Compound; Space group; Case; measured; Theory; Remark; Calculated E_gap [eV]
YSc2InN4; Pmm2; biaxial ε∥ = +1%, (001) plane; -; rSCAN; -; 1.14
GaS; -; sheet, on the lattice of GaSe; -; HSE06@PBE; -; 2.07
MgHfO3; R3c; -; -; DFT-LDA; -; 5.04
ZrO2; P42/nmc; +1% biaxial strain in the (110) plane; unstrained ZrO2 (tetragonal, P42/nmc): band gap 5.8 eV; GW (G₀W₀@PBE); -; 5.50
SnSi2Ge3; P3m1; +1% axial strain along [0001] at fixed cross-section; -; B3LYP; -; 1.05
InAlSb2; P3m1; -; -; PBE0@PBE; -; 1.58
ZrTi3Si4; Pmmm; uniaxial strain ε = -1% along [100]; -; DFT-LDA; -; 0.00
ThCr2Si2-type BaCo2As2; -; ferromagnetic (100) planes stacked antiferromagnetically; BaCo2As2 (I4/mmm): band gap 0 eV (metallic, no gap); DFT (PBE); -; 0.00
Y4Ga3BN8; Pm; -; -; DFT (PBE); -; 0.55
beta-FeB; Pnma; biaxial ε∥ = +2%, (001) plane; unstrained FeB (Pnma): band gap 0 eV (a metal, no gap); DFT (PBE); -; 0.00
CdZn3O4; P3m1; +4.5% axial strain along [0001] at fixed cross-section; CdZn3O4 (alloy, P63mc): band gap 2.46 eV (film, near-band-edge luminescence); HSE06@PBE; -; 1.60
ZnFe2HfO6; R3; -; -; PBE0; -; 4.40
Ta2O5; Cmmm; uniaxial strain ε = +4.5% along [100]; Ta2O5 (phase not stated): band gap 4.0 eV (n-type); HSE06@PBE; -; 3.80
Ga2TeSe; Fmmm; -; GaTe0.5Se0.5 (alloy, monoclinic, C2/m): band gap 1.8 eV (nanostructure, photoluminescence); r2SCAN0; doubtful: the step to a band edge, which was taken from another method's bands, may not hold here; 1.26
BaSeO3; P2_1/m; using the SrSeO3 cell parameters; -; HSEsol; -; 4.89
wurtzite CuCl; P63mc; -; CuCl (γ, F-43m): band gap 3.39 eV; RPBE; -; 0.70
InGaPAs; P3m1; uniaxial strain ε = +2.25% along [0001]; -; HSE06@PBE; -; 0.88
SrHfSb2Te2; P4mm; -2.25% biaxial strain in the (100) plane, other dimensions held; -; MS2; -; 0.00
ZnGeO3 ilmenite; -; at a pressure of 4.5 GPa; -; DFT (PBE); -; 2.61
GaAlAs2; P3m1; at a pressure of 2 GPa; -; GW (G₀W₀@PBE); -; 1.72
YRu3SnSi; P-6m2; +1.2% biaxial strain in the (0001) plane; -; RPBE; -; 0.00
InGaO3; R3c; biaxial ε∥ = +1%, (10-10) plane; unstrained InGaO3 (β-Ga2O3 type, C2/m): band gap 3.3 eV (approximate); HSE06@PBE; -; 3.21
In3Sc5N8; P3m1; on the lattice of In3Ga5N8; -; DFT (PBEsol); -; 1.20
MoPdGe; P4/nmm; -; -; PW91; -; 0.00
TaN; P6_3mc; -; TaN (ε, hexagonal, P-62m): band gap 0 eV (a metal, no gap); WC; -; 0.00
Mo4SSeTe6; Pm; +1.5% axial strain along [010] at fixed cross-section; -; HSE06@PBE; -; 1.07
ZrTi3N4; Cmmm; -; -; r2SCAN meta-GGA; -; 0.00
rock-salt YN; Fm-3m; -; band gap 1.5 eV; GW (G₀W₀@LDA); -; 0.84
TlNbC2; P6_3mc; -; -; HSE06@PBE; -; 0.79
AlSn2N; P6_3/mmc; -; -; DFT (PBE); -; 0.00
BaPbTi2O6; Fm-3m; -; -; WC; -; 1.84
Sn4SSe3; Pm; -; Sn4SSe3 (alloy, Pnma): band gap 0.99 eV (77 K); SCAN; -; 0.78